Calculated properties

compound & space group & system & theory & mean atomic volume [Å³/atom] & observed \\
\hline
CsCl-type rubidium hydride & - & - & r²SCAN & 22.8 & RbH (Fm-3m): volume = 27.50 Å³/atom (diffraction) \\
Hf3Co & I-42m & - & r²SCAN & 18.8 & - \\
Ga6P7H3 & P1, No. 1 & - & r²SCAN & 18.1 & - \\
Gd2Ru3Os2Ga9 & I4/mmm & - & r²SCAN & 15.9 & - \\
VPdPt & Cmcm & - & r²SCAN & 14.4 & - \\
Ta5Os3B4 & Pmmm, No. 47 & - & GGA-PBE & 12.7 & - \\
TiCoSi & Pnma, No. 62 & - & r²SCAN & 12.9 & - \\
Li9U2S8 & R-3m & - & r²SCAN & 18.9 & - \\
rubidium tetrabromopalladate (Rb2PdBr4) & Cmce, No. 64 & - & r2SCAN+rVV10 & 32.9 & - \\
spinel LiCr2O4 & - & - & r2SCAN+U & 9.9 & - \\
(C4H6N2)Br2 & C2/m, No. 12 & - & r2SCAN+D4 & 12.0 & - \\
CsEuCl3 & Pnma & - & r2SCAN+rVV10 & 34.0 & - \\
Ta2W3N4 & P6_3/mmc, No. 194 & non-spin-polarized & r²SCAN & 11.0 & - \\
Bi3Al2Te3Br9 & Cm, No. 8 & - & r2SCAN+D4 & 36.2 & - \\
MgMn3CoNi3 & P4mm, No. 99 & - & r²SCAN & 12.5 & - \\
CoBrF & I2_12_12_1, No. 24 & - & r2SCAN+U & 26.2 & - \\
Li2BaZn2O4 & C2/m, No. 12 & - & r²SCAN & 12.0 & - \\
HoZrN2 & R-3m, No. 166 & - & r²SCAN & 13.0 & - \\
CsCoO2 & P-1, No. 2 & - & r2SCAN+U & 19.0 & - \\
PbHf(BO3)2 & P2_1, No. 4 & - & r²SCAN & 11.7 & - \\
Na5LiO3 & C2/m, No. 12 & - & GGA-PBE & 14.1 & - \\
Cs2AgCl4 & P4/mmm & - & HSE & 40.0 & - \\
PdRhSe2I2 & C2/m, No. 12 & - & rev-vdW-DF2 & 26.9 & - \\
Mn2Ni2Be & P4/mmm, No. 123 & - & r2SCAN+rVV10 & 10.9 & - \\
SmIrIn & P-62m & - & r²SCAN & 21.9 & - \\
CH3PBr2 & Cm, No. 8 & - & r2SCAN+D4 & 20.1 & - \\
gadolinium antimonide (GdSb) & Fm-3m, No. 225 & - & r²SCAN & 30.8 & volume = 30.04 Å³/atom (diffraction) \\
Ag2GeTe3 & Cc, No. 9 & - & r2SCAN+rVV10 & 30.5 & - \\
K2VF6 & I4/mmm & - & r²SCAN & 15.2 & - \\
Hg4Cd6S9 & C2, No. 5 & - & r²SCAN & 25.9 & - \\
GdB12 & Fm-3m & - & GGA-PBE & 8.1 & - \\
VPd3B & Pm-3m, No. 221 & - & GGA-PBE & 14.5 & - \\